DFT results

compound & symmetry & case & theory & remark & workfunction [eV] & observed \\
\hline
AgTiGe & - & (10-10) film, about 12 Å thick (on the ordered crystal's own axes), with Pd for the outermost Ag & DFT (PBE) & - & 3.76 & - \\
LiNiCdIn(110) & F-43m & 9.0 Å film & PW91 & - & 3.87 & - \\
HfTiN2(100) & P4/nmm & 7.8 Å film & SCAN & - & 3.58 & - \\
bcc Fe(111) & - & 6.4 Å film & optB88-vdW & - & 3.87 & work function 4.81 eV (bcc, single crystal, (111) face, photoemission) \\
CuO(101) & P4_2/mmc & 5.0 Å film & BLYP & - & 5.47 & CuO (tenorite, C2/c): work function 5.3 eV \\
L10 MnGa & P4/mmm & (101) surface, 8.7 Å film & DFT (PBE) & - & 4.52 & - \\
C4Si(10-11) & R-3m & 4.8 Å film & DFT-LDA & - & 5.08 & - \\
TaNiB2 & - & (001)-oriented film, about 8 Å thick & DFT (PBEsol) & - & 4.94 & - \\
PtNiSi2(010) & Pmc2_1 & 11.7 Å film & DFT (PBE) & - & 4.70 & - \\
ZrTiSi2 & Pmn21 & (010) surface, 13.5 Å film & PW91 & - & 2.72 & - \\
RuNiGe2(100) & Pmn2_1 & 7.9 Å film & DFT-LDA & - & 4.86 & - \\
C54 TiGe2(001) & - & 10.9 Å film & vdW-DF-cx & - & 4.17 & - \\
MoP(10-10) & P6_3/mmc & 11.0 Å film & DFT (PBEsol) & - & 4.80 & - \\
CoPd & - & (100) film, about 8 Å thick ({110} on the underlying cubic axes) & DFT-LDA & - & 4.89 & - \\
AlBP2(100) & C2/m & 11.8 Å film & DFT (PBEsol) & - & 5.27 & - \\
Th2Al(101) & I4/mcm & 4.5 Å film & DFT (PBEsol) & - & 3.42 & - \\
PbSi2Ge3(010) & Imm2 & 18.3 Å film & r2SCAN meta-GGA & - & 4.81 & - \\
CoNi2Si6 & Immm & (001) surface, 22.6 Å film & DFT-LDA & - & 4.93 & - \\
Bi2Pd & I4/mmm & sheet, 4 layers & DFT-LDA & - & 4.05 & - \\
Sr2CuO2I2 & I4/mmm & two-dimensional structure, 2 layers & PBE+D3(BJ) & - & 5.92 & - \\
CaF2-type CoSi2(111) & - & 18.6 Å film & DFT (PBEsol) & - & 5.07 & CoSi2 (Fm-3m): work function 4.77 eV (photoemission in ultrahigh vacuum) \\
TiTaSi4(010) & Amm2 & 5.3 Å film & DFT-LDA & - & 4.59 & - \\
NiSi & - & (001)-oriented film, about 14 Å thick, with Pt for the outermost Ni & PBE+rVV10L & - & 4.72 & - \\
fluorite-type NiSi2(111) & - & 6.3 Å film & DFT (PBE) & - & 4.55 & NiSi2 (Fm-3m): work function 5.03 eV \\
W2MoGeSi5(010) & Cm & 4.5 Å film & r2SCAN meta-GGA & - & 4.53 & - \\
TiVC2 & R-3m & (10-10) surface, 4.3 Å film & DFT (PBE) & - & 4.26 & - \\
CoNi2(0001) & P-3m1 & 18.0 Å film & r2SCAN meta-GGA & - & 4.75 & - \\
FeSi2(111) & Fm-3m & 6.2 Å film & RPBE & - & 4.99 & FeSi2 (Cmce): work function 4.7 eV (film, ultraviolet photoelectron spectroscopy) \\
CuNi2I6 & C2/m & two-dimensional structure, 1 layer & WC & not the ground state & 5.29 & - \\
Au & Fm-3m & (311) surface, 13.8 Å film & PBE+D3(BJ) & - & 5.05 & Au (fcc, Fm-3m): work function 5.22 eV (293 K, photoelectric) \\
Zr2BC(10-10) & R-3m & 3.9 Å film & WC & - & 3.57 & - \\
Ge(110) & Ia-3 & 10.0 Å film, hydrogen-capped & PW91 & doubtful & 4.32 & - \\